Simulation summary

- LiAg3Cl4 [P-43m, cubic]: DFT (PBE) (remark: without LO-TO splitting) highest phonon wavenumber at q = 0 (without LO–TO splitting) 302 1/cm
- Li2SnMoO6 [R-3]: DFT-LDA electron effective mass m* 1.04 m0
- HfNb [P21/m], on the lattice of TaNb: DFT (PBEsol) average distance from each atom to its closest neighbor 2.784 Å, mean distance d_avg of the 14 nearest atoms from the Hf site 3.032 Å
- bismuth oxyselenide (Bi2O2Se) [I4/mmm, tetragonal], -0.8% uniaxial deformation along [001]: PET-OMat-S+D3(BJ) (machine-learned potential) volume 18.3 Å³/atom; vs observed: unstrained Bi2O2Se (I4/mmm): volume 18.49 Å³/atom (diffraction)
- Hf3ZrN4 [Pm-3m]: DFT (r2SCAN) volume 11.6 Å³/atom
- ordered Mg0.2Zn0.8Se [R3m, rhombohedral]: PET-OMat-S (machine-learned potential) c44 20.39 GPa, Poisson's ratio ν_H in the Hill approximation 0.301, polycrystalline longitudinal sound velocity 4.283 km s⁻¹, isotropic aggregate V_S 2.284 km s⁻¹, Debye characteristic temperature from elastic data 262.3 K
- AlP3N4 [Pmm2, orthorhombic]: PBE+D3(BJ) volume 11.3 Å³/atom
- lithium niobite (LiNbO2) [P3m1, trigonal], P = 2 GPa: PBE+D3(BJ) density of states within about 0.4 eV of the Fermi energy 0.266 states/eV per atom
- HfZr5N6 [P2/m]: DFT (PBEsol) shortest Zr–neighbor distance in the first coordination shell 2.264 Å, maximum distance from Zr to its first-shell neighbors 2.301 Å
- TiNbAl6 [C2/m, monoclinic], ε_biax = +2% in the (100) plane: DFT (PBE) density of states within about 0.2 eV of the Fermi energy 0.352 states/eV per atom
- RuNi3Si8 [Cmmm, orthorhombic], ε_biax = -0.5% in the (001) plane: DFT (PBEsol) volume 13.4 Å³/atom
- CsRe2P2 [I4/mmm, tetragonal], lattice parameters set to CsMn2P2 values: DFT (r2SCAN) density of states within about 0.2 eV of the Fermi energy 0.645 states/eV per atom
- ordered Sn0.5Ge0.5 [Pm, monoclinic]: DFT (PBEsol) volume 28.5 Å³/atom
- Al4Te2SeS [P3m1]: PBE+D3(BJ) (remark: doubtful) orientationally averaged electronic relative permittivity ε_r,∞ 7.678
- CaMn2P2 [P-3m1, trigonal], ferromagnetic: DFT (r2SCAN) total magnetic moment per atom 1.09 μB/atom
- L12 AuCu3, P = 16 GPa: DFT (PBE) computed energy band gap 0.00 eV; vs observed: AuCu3 (Pm-3m) at ambient pressure: band gap 0 eV (a metal, no gap)
- VFeP [F-43m, cubic]: DFT (r2SCAN) formation energy -0.65 eV per atom
- Li2CdSiS4 [I-4, tetragonal], -2% uniaxial deformation along [001]: DFT (PBE) lowest ω_opt(Γ) (< 0 if imaginary) 87.89 1/cm, orientationally averaged electronic relative permittivity ε_r,∞ 4.625
- Th2BiN2 [I4/mmm, tetragonal], P = 2 GPa: optB86b-vdW computed energy band gap 0.00 eV
- ZrTiGeSi3 [C2, monoclinic]: DFT (PBE) volume 15.9 Å³/atom
- NdCo4Si2 [P42/mnm, tetragonal]: DFT (PBE) unit cell dimension a 7.264 Å, unit cell dimension c 3.618 Å
- In3GaPSb3 [Pmm2, orthorhombic], +2.25% (001) biaxial strain, out-of-plane dimension fixed: r²SCAN+D3(BJ)-ATM E_strained − E_unstrained 10.41 meV per atom, mean in-plane stress σ_∥ (positive = tensile) 2.312 GPa
- TiCr2 [P63/mmc, hexagonal], lattice parameters set to HfCr2 values: DFT (r2SCAN) computed energy band gap 0.00 eV
- HfTaC2 [P2/m, monoclinic], lattice parameters set to TiTaC2 values: DFT (PBE) density of states within about 0.4 eV of the Fermi energy 0.237 states/eV per atom
- MoSSe, two-dimensional crystal, biaxial strain ε_∥ = +1%: Stillinger-Weber (force field) E_strained − E_unstrained 2.319 meV per atom, average in-plane stress (tensile positive) 1.212 N/m
- h-scandium mononitride, input structure: wurtzite (B4): DFT (PBE) bulk elastic modulus 161 GPa; vs observed: ScN (Fm-3m): bulk modulus 221 GPa (powder, synchrotron XRD in a diamond anvil cell to 53.9 GPa)
- ordered InSe0.5S0.5 [R3m, rhombohedral]: HSE06@PBE computed energy band gap 1.20 eV
- NaBiZr2O6 [P4mm], on the lattice of NaBiTi2O6: DFT (PBE) computed energy band gap 2.76 eV
- LiFeSb [P4/nmm, tetragonal]: DFT (r2SCAN) crystallographic density D_x 5.753 g/cm³, average distance from each atom to its closest neighbor 2.712 Å, unit cell dimension a 3.918 Å, unit cell dimension c 6.941 Å, mean distance d_avg of the 4 nearest atoms from the Sb site 2.664 Å
- VGe2Sb [R3m, rhombohedral], ε_biax = +1.2% in the (0001) plane: DFT-LDA density of states within about 0.2 eV of the Fermi energy 0.742 states/eV per atom, average v_F 2.460 10⁵ m/s, E_strained − E_unstrained 2.310 meV per atom, mean in-plane stress σ_∥ (positive = tensile) 1.552 GPa
- Nb5C2N3 [R-3m, rhombohedral], ε_biax = +1.2% in the (0001) plane: DFT (PBEsol) relative change in the (0001) interplanar spacing -1.215 %
- lanthanum tantalate (LaTaO4) [P-4m2, tetragonal], lattice parameters set to LuTaO4 values: HSE06@PBE computed energy band gap 3.28 eV